Computed values

[OFR2] triclinic TaTi₂Si₅Ge (P1) (remark: doubtful: it includes the strain energy of another functional's geometry): formation energy = -0.5 eV/atom
[r²SCAN] cubic TlHg (Pm-3m): volume = 28 Å³/atom; vs observed: volume = 25.64 Å³/atom (diffraction)
[r²SCAN] Zr3Ta2C5 (C2/m), (100) surface, 14.0 Å film: surface energy = 4.2 J/m2
[r2SCAN+D4] trigonal La₂Sr(10-11) slab (P-3m1), film thickness 18.6 Å: work function = 2.6 eV
[mBEEF] InAl5P3Sb3 (P3m1), Zn substituting for In, 1 in 4 (remark: doubtful: it includes the strain energy of another functional's geometry): substitution energy = -0.5 eV
[BLYP] monoclinic VScP₂O₈ (C2/m), neutral O vacancy (Vac_{O}) (site 3 of 3), 36-atom supercell (remark: doubtful): calculated widest gap near the Fermi level = 0.621 eV
[r²SCAN] triclinic Sn₂Si₅Ge₇ (P1): lattice constant a = 4.032 Å, lattice constant b = 9.032 Å, lattice constant c = 9.873 Å
[HSE] Al₂MgO₄ spinel, Mg-site Bi (Bi_{Mg}), 1-in-8 replacement: calculated widest gap near the Fermi level = 4.036 eV, calculated gap between filled and empty levels = 0.769 eV, net spin moment of the cell = 1 μB, largest spin moment on one atom = 0.346 μB
[EAM (force field)] monoclinic Au₂Ag₃Pd₅Mg₂ (Cm): bulk modulus = 119 GPa
[HISS] orthorhombic GeSbTe (Pnna), nanosheet, 1 monolayer: electron affinity = 3.6 eV
[r²SCAN] AlAuClBr₃, Br-site I (I_{Br}) (site 2 of 3) in a sheet, 1-in-18 replacement (remark: doubtful): ionization energy = 7.0 eV
[MGGAC] trigonal RhLiSe₂ (P-3m1), neutral native Rh interstitial (Rhᵢ), 36-atom supercell (remark: doubtful): extinction coefficient at 193 nm = 1.275
[DFT-LDA] monoclinic ordered Y₂Fe₂In₀.₅Ga₀.₅ (C2/m): volume = 19 Å³/atom
[SevenNet-l3i5 (machine-learned potential)] Ca2TaNb3Ru6 (I4mm): formation energy = -0.2 eV/atom
[HSE] LaNi4Ge2 (I4/mcm), (101) surface, 13.1 Å film: calculated band gap = 0.0 eV
[MS-B86bl] trigonal Al₃In₃PSb₅ (P3m1), neutral In antisite on the Sb site (In_{Sb}) (site 2 of 5), relative to the pure elements, supercell of 36 atoms (remark: doubtful): formation energy = 2.0 eV